DFT results

- LiAsF6 (lithium hexafluoroarsenate(V)) [No. 148]: PET-MAD-S 1.6 (machine-learned potential) ΔEf -2.50 eV/atom
- IrPtO4 [No. 65], -2% axial strain in the [100] direction: GGA-PBE volume per atom 11.0 Å3/atom
- Na3LiS4 [No. 164], +2.4% equibiaxial strain in (0001): DFT-LDA out-of-plane strain normal to (0001) -0.813 %
- Pb2SnTiO6 [No. 25], +6.75% [100]/[001] shear strain: HSE06 hybrid DFT calculated band gap 3.11 eV
- cubic caesium lead fluoride: r²SCAN+D3(BJ) ΔEf -2.78 eV/atom
- W2MoS6 [No. 156], +3% equibiaxial strain in (0001): r²SCAN+D3(BJ) (remark: without LO-TO splitting) highest-frequency Γ mode without LO–TO splitting 459 1/cm
- K2ZnSiSe4 [No. 82]: GGA-PBE ΔEf -0.88 eV/atom
- NiAs-type nickel monotelluride [No. 194], [0001] axis strained by -3%, remaining dimensions unchanged: GGA-PBEsol calculated band gap 0.00 eV
- SiGe [No. 166]: GGA-PBEsol (remark: without LO-TO splitting) highest-frequency Γ mode without LO–TO splitting 468 1/cm [experimental value: Si0.5Ge0.5 (diamond-type random alloy, Fd-3m): highest zone-centre phonon = 490 cm⁻¹ (film, 300 K, Raman scattering)]
- Al4P2AsSb [No. 8]: GGA-PBEsol (remark: without LO-TO splitting) highest-frequency Γ mode without LO–TO splitting 426 1/cm
- Nb5Te4 [No. 87], lattice fixed to that of Nb5Se4: r²SCAN+rVV10 mean density of states in a window of roughly ±0.2 eV centred on EF 0.528 states/eV per atom
- SnSi3Ge4 [No. 115]: GFN1-xTB (tight binding) volume per atom 24.2 Å3/atom
- Ti3AuC [Pm-3m]: rSCAN mean density of states in a window of roughly ±0.2 eV centred on EF 0.437 states/eV per atom, Voigt–Reuss–Hill shear modulus 122.0 GPa, E_Hill 299.8 GPa, C11 390.0 GPa, C12 81.28 GPa, C44 104.2 GPa
- HfFe2 [Fd-3m]: GGA-PBEsol vt (polycrystal) 2.727 km/s, Debye temperature from elastic wave velocities 379.7 K
- ZrWMo [No. 74]: GGA-PBEsol maximum first-shell bond length around molybdenum 2.670 Å
- CoAg2Cu [No. 10], under biaxial strain of +1.6% in the (010) plane, other dimensions fixed: EAM (force field) strain energy per atom 6.894 meV/atom, average in-plane stress (tensile positive) 4.533 GPa
- NaLaHf2O6 [No. 38], lattice fixed to that of NaLaPb2O6: r2SCAN meta-GGA calculated band gap 4.33 eV
- SbAs (antimony arsenide) [No. 160], +3% [11-20]/[0001] shear strain: r2SCAN meta-GGA frequency of the lowest Γ-point optical mode (negative values denote imaginary frequencies) 138.1 1/cm
- Hg2CdTe3 [C2], +2.4% biaxial strain in the (001) plane, other dimensions held: GGA-PBE strain energy per atom 3.238 meV/atom, average in-plane stress (tensile positive) 0.672 GPa
- L12 trinickel aluminide: AM05 (remark: doubtful: the smearing may have much effect on the result) mean density of states in a window of roughly ±0.2 eV centred on EF 1.147 states/eV per atom, mean Fermi velocity ⟨vF⟩ 2.090 10⁵ m/s, max. atomic spin moment ms 0.001 Bohr magnetons [experimental value: ordered moment = 0.075 μB (cubic Cu3Au type (L1_2), for Ni, magnetisation)]
- TlBiSe2 (thallium bismuth diselenide) [No. 166], under biaxial strain of +2% in the (0001) plane, other dimensions fixed: GGA-PBEsol strain energy per atom 6.684 meV/atom, average in-plane stress (tensile positive) 1.888 GPa
- K2AgBr3 [No. 164]: PET-MAD-S 1.6 (machine-learned potential) frequency of the lowest Γ-point optical mode (negative values denote imaginary frequencies) 42.38 1/cm
- YAl2N3 [No. 156]: MACE-MPA-0+D3(BJ) (machine-learned potential) ΔEf -1.29 eV/atom
- Al3PAs2 [No. 119], +3.6% axial strain in the [001] direction: GGA-PBE strain energy per atom 7.153 meV/atom, longitudinal stress in uniaxial tension (+) or compression (−) 2.946 GPa
- In3Ga2AsSb4 [R3m]: GGA-PBE calculated band gap 0.00 eV
- V4GeSi7 [No. 5]: PET-OMat-S (machine-learned potential) B0 167 GPa
- MgBe2As2 [No. 164]: revPBE (remark: without LO-TO splitting) highest-frequency Γ mode without LO–TO splitting 465 1/cm
- PbCdI4 [No. 156], +3.6% equibiaxial strain in (0001): r²SCAN+rVV10 calculated band gap 2.37 eV
- TiMoN2 [No. 166]: GGA-PBE volume per atom 9.8 Å3/atom
- In2Al5As5Sb2 [No. 160], -1% equibiaxial strain in (0001): GGA-PBE calculated minimum direct band gap 0.300 eV
- PbSi6C [No. 1]: PET-OMat-S (machine-learned potential) volume per atom 19.1 Å3/atom
- ScIn2YN4 [No. 156]: GGA-PBE volume per atom 16.1 Å3/atom